DFT results

NbMo3 [P4/mmm, No. 123] by PET-OMAD-S (machine-learned potential) -> mean atomic volume 15.8 Å³ per atom
ZrBr2Cl2 [P2, No. 3], 2:2 superlattice by PBE+D3(BJ) -> mean atomic volume 30.3 Å³ per atom
NiZnSb [F-43m, No. 216] by DFT-PBEsol -> mean atomic volume 16.7 Å³ per atom
SnPbSeTe [P2/m], 1 + 1 superlattice by DFT-PBEsol -> mean atomic volume 29.7 Å³ per atom
alpha-FeSO4 [Cmcm] by DFT-PBE -> mean atomic volume 12.1 Å³ per atom; vs expt.: FeSO4 (Pnma): volume 11.81 Å³/atom (293 K, diffraction)
ZnCdTi2C2Se2 [Pmm2, No. 25], 1:1 superlattice by PET-MAD-S 1.6 (machine-learned potential) -> mean atomic volume 18.5 Å³ per atom
A-type Y2O3 [P-3m1, No. 164] by PET-MAD-S 1.6 (machine-learned potential) -> mean atomic volume 13.6 Å³ per atom; vs expt.: Y2O3 (Ia-3): volume 15.07 Å³/atom (298 K, diffraction)
InGaNAs [Pm, No. 6], 1:1 superlattice by LAK -> mean atomic volume 19.9 Å³ per atom
ordered CdTe0.5Se0.5 [P3m1, No. 156] by PBE+D3(BJ) -> mean atomic volume 32.0 Å³ per atom
YLuO3 [P-3m1], 4 + 4 superlattice by MACE-MPA-0 (machine-learned potential) -> mean atomic volume 13.3 Å³ per atom
Mo4NiPtAg2 [Pmm2, No. 25], 1:1 superlattice by DFT-PBEsol -> mean atomic volume 14.8 Å³ per atom
Be2YNbSi2 [P-3m1, No. 164] by DFT-PBE -> mean atomic volume 15.0 Å³ per atom